According to DFT (PBEsol), Th2InH4 (I4/mcm) has a formation energy of -0.55 eV/atom.
According to DFT (PBE), Ru2Co3Ni5 (P-6m2) has a formation energy of 0.10 eV/atom.
According to r2SCAN meta-GGA, Ru2FeNiSi8 (R3m, rhombohedral) has a formation energy of -0.27 eV/atom.
At the SevenNet-0 (machine-learned potential) level, ordered Ge0.125Si0.875 (Cm, monoclinic) (initial space group Cm) shows a formation energy of 0.00 eV/atom.
At the LAK level, MnCoAs4 (P2/m, monoclinic) (remark: doubtful: it includes the strain energy of another functional's geometry) shows a formation energy of 0.06 eV/atom.
At the MACE-MPA-0 (machine-learned potential) level, AlB2-type tantalum diboride shows a formation energy of -0.67 eV/atom. Experimentally, it has a formation enthalpy of -50 kcal/mol (298 K).
According to MACE-MPA-0 (machine-learned potential), Sb2Sc5N7 (I-4m2, tetragonal) (remark: doubtful: it relaxed to a cell whose proportions differ from the given one's by over 8%) has a formation energy of -0.95 eV/atom.
At the AM05 level, TiMo3CN3 (P3m1, trigonal) (remark: doubtful: it includes the strain energy of another functional's geometry) shows a formation energy of -0.75 eV/atom.
At the revPBE+D3(BJ) level, Bi2STe2 (R3m, rhombohedral) shows a formation energy of -0.32 eV/atom.
According to DFT-LDA, NiPS4 (C2/m, monoclinic) (remark: doubtful: it includes the strain energy of another functional's geometry) has a formation energy of -0.30 eV/atom.
According to PET-OMat-S (machine-learned potential), Mn2Co3Ni3 (Pmm2, orthorhombic) has a formation energy of -0.02 eV/atom.
At the PBE+D3(BJ) level, TaWMo2Se8 (Cm, monoclinic) shows a formation energy of -0.67 eV/atom.
According to r2SCAN meta-GGA, NaAl2NbO6 (P4mm, tetragonal) (remark: doubtful: it includes the strain energy of another functional's geometry) has a formation energy of -2.58 eV/atom.
At the DFT-LDA level, ordered Si0.5Ge0.125Sn0.375 (Cm, monoclinic) shows a formation energy of 0.17 eV/atom.
At the vdW-DF-C09 level, ordered Ga0.5Al0.5BN2 (R3m, rhombohedral) (remark: doubtful: it includes the strain energy of another functional's geometry) shows a formation energy of -1.07 eV/atom.
At the PW91 level, ordered Hf0.5Ti0.5VO4 (P2, monoclinic) (remark: doubtful: it includes the strain energy of another functional's geometry) shows a formation energy of -2.88 eV/atom.
According to DFT-LDA, ordered In0.5Ga0.5Se0.75Te0.25 (Cm, monoclinic) has a formation energy of -0.45 eV/atom.
At the r2SCAN meta-GGA level, SnGe2O6 (C222, orthorhombic) (remark: doubtful: it includes the strain energy of another functional's geometry) shows a formation energy of -1.58 eV/atom.
According to PET-OMat-S (machine-learned potential), AuAgSn2 (Pmma, orthorhombic) has a formation energy of -0.09 eV/atom.
At the rSCAN level, InAlS3 (Cm) (remark: doubtful: it includes the strain energy of another functional's geometry) shows a formation energy of -0.94 eV/atom.
At the rev-vdW-DF2 level, copper antimony diselenide (CuSbSe2) (Immm, orthorhombic) (remark: doubtful: it includes the strain energy of another functional's geometry) shows a formation energy of 0.05 eV/atom. As measured, CuSbSe2 (Pnma) has a formation enthalpy of -98.49 kJ/mol (powder, 298 K, EMF).
According to MACE-MPA-0 (machine-learned potential), VTiN2 (P-3m1) has a formation energy of -1.25 eV/atom.
At the DFT (PBEsol) level, MnFeCo6 (P4/mmm) shows a formation energy of 0.05 eV/atom.
At the WC level, NaNS2 (Imm2, orthorhombic) (remark: doubtful: it includes the strain energy of another functional's geometry) shows a formation energy of 0.04 eV/atom.
According to PET-MAD-S 1.6 (machine-learned potential), AuScPb2 (Fm-3m, cubic) has a formation energy of -0.04 eV/atom.
According to vdW-DF-C09, GaIn2N3 (Cmcm, orthorhombic) (remark: doubtful: it includes the strain energy of another functional's geometry) has a formation energy of -0.20 eV/atom.
According to DFT (PBE), MoPdGe (P4/nmm) (remark: doubtful: it includes the strain energy of another functional's geometry) has a formation energy of -0.06 eV/atom.
At the rVV10 level, GaAl2B3N6 (P-6m2) shows a formation energy of -0.30 eV/atom.
According to revPBE, CeMg2Si2-type BaPd2As2 (remark: doubtful: it includes the strain energy of another functional's geometry) has a formation energy of -0.73 eV/atom.
At the DFT (PBE) level, LaGd3O6 (P3m1, trigonal) shows a formation energy of -3.40 eV/atom.
According to DFT (PBEsol), BaPbNb2O6 (P4/mmm, tetragonal) has a formation energy of -2.56 eV/atom.
At the DFT (PBEsol) level, Ni7Al2Si2 (P-6m2, hexagonal) (remark: doubtful: it includes the strain energy of another functional's geometry) shows a formation energy of -0.50 eV/atom.